Calculated properties

Formula	Space group	Case	measured	Functional	Calculated band gap [eV]
Gd3AlC	Pm-3m	-0.5% biaxial strain in the (001) plane	-	r²SCAN	0.00
high-pressure rhombohedral KO₃Cl	-	-	KO3Cl (P21/m): band gap = 8.0 eV (reflection and photoemission yield spectra)	HSE06	6.87
beta-Si₃N₄	-	initialized in the P63/m phase	Si3N4 (cubic spinel, Fd-3m): band gap = 4.8 eV (powder, soft X-ray absorption and emission spectroscopy)	LDA (VWN)	4.15
monoclinic InSe	C2/m, monoclinic	+1.5% strain applied along the [010] axis	unstrained InSe (rhombohedral, R3m): band gap = 1.32 eV (indirect)	r²SCAN	0.87